First-principles data

Q: What does LDA give for L12 LaSn3?
A: The polycrystalline shear modulus in the Voigt-Reuss-Hill approximation is 34.72 GPa, the Young's modulus (Voigt–Reuss–Hill average) is 89.12 GPa, the C11 is 100.8 GPa, the C12 is 52.44 GPa, the C44 is 44.28 GPa and the Poisson's ratio (Hill) is 0.283.
In experiments on it, the Young's modulus is 64 GPa (nanoindentation), the C11 is 70.5 GPa (295 K, inelastic neutron scattering), the C12 is 42 GPa (295 K, inelastic neutron scattering) and the C44 is 33.5 GPa (295 K, inelastic neutron scattering).

Task: estimate the rev-vdW-DF2 result for Li4TaBiNb2O12 (space group R3, No. 146) (uniaxial strain ε = +1.5% along [0001]).
Answer: m_h* (harmonic average over directions) 2.244 m₀

Q: What does r2SCAN give for TiRuIrAl (space group P4mm) (-1% uniaxial strain along [110]) (remark: without LO-TO splitting)?
A: The ω_max(Γ) is 412 cm-1.

Q: What does PBE give for rock-salt CdS (space group Fm-3m, No. 225) (initial structure: rock salt) (remark: doubtful: it includes the strain energy of another functional's geometry)?
A: The energy relative to zinc blende is 135.9 meV per atom.

Task: estimate the rev-vdW-DF2 result for CoAl (space group R-3m).
Answer: formation enthalpy -0.3 eV per atom
In experiments on CoAl (CsCl type, Pm-3m), the formation enthalpy is -26.4 kcal/mol.

Task: estimate the WC+SOC result for RuNi (space group P4/mmm, No. 123) (strained +4.5% in shear between [001] and [100]).
Answer: electronic DOS in a window of about ±0.2 eV centered on the Fermi energy 1.390 states/eV per atom and average electron speed at the Fermi level 3.572 10⁵ m/s

Task: estimate the PBEsol result for ZrTaWC3 (space group P-3m1, No. 164) (uniaxial strain ε = -0.8% along [1-100]).
Answer: ⟨ε_⊥⟩ 0.209 %

Q: What does PET-OMat-S (machine-learned potential) give for NdLaCrGa6 (space group F-43m, No. 216)?
A: The polycrystalline shear modulus in the Voigt-Reuss-Hill approximation is 28.86 GPa, the Young's modulus (Voigt–Reuss–Hill average) is 75.83 GPa, the C11 is 144.9 GPa, the C12 is 29.41 GPa and the C44 is 17.42 GPa.

Task: estimate the PET-OMat-S (machine-learned potential) result for Sc5Al3N8 (space group Pm, No. 6) (remark: without LO-TO splitting).
Answer: ω_max(Γ) 708 cm-1

Task: estimate the SevenNet-0 (machine-learned potential) result for NbAsP (space group Cm, No. 8).
Answer: incompressibility 119 GPa

Q: What does PBE give for YSc2In2N5 (space group R3m, No. 160) (uniaxial strain ε = +0.75% along [11-20])?
A: The m_h* (harmonic average over directions) is 0.416 m₀.

Q: What does r2SCAN give for wurtzite AlN (space group P63mc) (+1.6% uniaxial strain along [0001])?
A: The cell volume per atom is 10 Å³ per atom.
In the lab, unstrained AlN (P63mc) shows a volume of 10.43 Å³/atom (diffraction).

Q: What does PBE+D3(BJ) give for Mo2SSe2Te (space group P3m1, No. 156) (+0.75% isotropic strain within the (0001) plane)?
A: The length of lattice vector a is 3.323 Å, the c-axis lattice parameter is 12.75 Å, the density ρ is 6.939 g cm⁻³, the average distance from each atom to its closest neighbor is 2.526 Å, the shortest S–neighbor distance in the first coordination shell is 2.419 Å and the distance from sulfur to the furthest atom in its first coordination sphere is 2.419 Å.

Task: estimate the PET-OMat-S (machine-learned potential) result for In2GaSb2Bi (space group Imm2, No. 44) (uniaxial [001] strain of -4.5%, laterally clamped).
Answer: strain energy 12.18 meV per atom and uniaxial tensile stress (negative in compression) -2.459 GPa

Q: What does MACE-MPA-0 (machine-learned potential) give for Y2AgO4 (space group I4/mmm, No. 139)?
A: The lowest zone-center optical phonon frequency (negative if imaginary) is -129.4 cm-1.

Task: estimate the PBE+U result for Rb5FeO4 (space group Pmn21).
Answer: maximum local spin moment 4.150 μ_B

Task: estimate the MACE-MPA-0 (machine-learned potential) result for CoAu2Ag (space group Pmm2, No. 25) (+1.5% equibiaxial strain in (001), other strain components zero).
Answer: strain energy 6.479 meV per atom and average in-plane stress (tensile positive) 3.981 GPa

Q: What does PBE give for Cu3Au-type Pt3Zn?
A: The electronic DOS in a window of about ±0.2 eV centered on the Fermi energy is 0.902 states/eV per atom and the average electron speed at the Fermi level is 4.281 10⁵ m/s.

Q: What does SevenNet-l3i5 (machine-learned potential) give for Co2PtNi5 (space group P4/mmm)?
A: The C44 is 137.9 GPa, the Poisson's ratio (Hill) is 0.327, the longitudinal sound velocity v_l (polycrystalline) is 5.838 km/s, the speed of sound (shear waves, polycrystal) is 2.962 km/s and the Debye temperature Θ_D from the average sound velocity is 438.2 K.

Q: What does PBE give for Ga4P2AsSb (space group P-42m, No. 111)?
A: The density ρ is 4.711 g cm⁻³, the average distance from each atom to its closest neighbor is 2.460 Å, the length of lattice vector a is 5.738 Å, the c-axis lattice parameter is 5.755 Å and the mean distance between the gallium site and the 4 closest atoms is 2.489 Å.

Q: What does PW91 give for willemite-II Si3N4?
A: The cell volume per atom is 10 Å³ per atom.
Experiment gives Si3N4 (P63/m) a volume of 10.39 Å³/atom (200 K, diffraction).

Task: estimate the MACE-MPA-0 (machine-learned potential) result for BiFeO3 (space group R3m, No. 160).
Answer: cell volume per atom 14 Å³ per atom
When BiFeO3 (R3c) is measured, the volume is 12.47 Å³/atom (295 K, diffraction).

Task: estimate the PBE result for InAl2GaO6 (space group Cm).
Answer: cell volume per atom 11 Å³ per atom

Task: estimate the HSE06@PBE result for ZnSiO3 (space group Ibam, No. 72).
Answer: theoretical lowest direct bandgap 5.606 eV

Q: What does PBE give for HfTiFe2H2 (space group Amm2, No. 38) (+1.6% equibiaxial strain in (001), other strain components zero)?
A: The electronic DOS in a window of about ±0.2 eV centered on the Fermi energy is 0.788 states/eV per atom, the spin polarization near the Fermi level is -15.00 %, the strain energy is 6.368 meV per atom and the average in-plane stress (tensile positive) is 5.940 GPa.

Task: estimate the PBEsol result for ZrHfN2 (space group P4/mmm).
Answer: electronic DOS in a window of about ±0.2 eV centered on the Fermi energy 0.318 states/eV per atom and average electron speed at the Fermi level 9.893 10⁵ m/s

Task: estimate the HSE06@PBE result for CdCl2 (space group R-3m, No. 166).
Answer: theoretical VBM–CBM gap 4.8 eV
As measured, it has a band gap of 6.4 eV (single crystal, near-normal-incidence reflectance).

Q: What does RPBE give for Pd4SiGe (space group P-6m2)?
A: The cell volume per atom is 15 Å³ per atom.

Q: What does LDA give for Na3LiS4 (space group P3m1, No. 156) (-2% isotropic strain within the (0001) plane)?
A: The strain energy is 5.133 meV per atom and the average in-plane stress (tensile positive) is -1.977 GPa.

Q: What does PBEsol give for Ge3N4 (space group P31c, No. 159) (-1.6% isotropic strain within the (0001) plane)?
A: The lowest zone-center optical phonon frequency (negative if imaginary) is 109.3 cm-1, the average high-frequency dielectric constant is 5.127, the polarization-averaged long-wavelength refractive index is 2.264 and the birefringence n_∥ − n_⊥ relative to the optic axis is 0.025.
In experiments on unstrained Ge3N4 (Fd-3m), the refractive index is 2.4 (Brillouin scattering combined with laser ultrasonics).

Task: estimate the r²SCAN+rVV10 result for GeSi4C4Sn (space group P3m1) (at 6 GPa).
Answer: electronic DOS in a window of about ±0.2 eV centered on the Fermi energy 0.167 states/eV per atom

Task: estimate the PBE0@PBE result for Mg3Zn5O8 (space group Pm, No. 6).
Answer: theoretical VBM–CBM gap 4.0 eV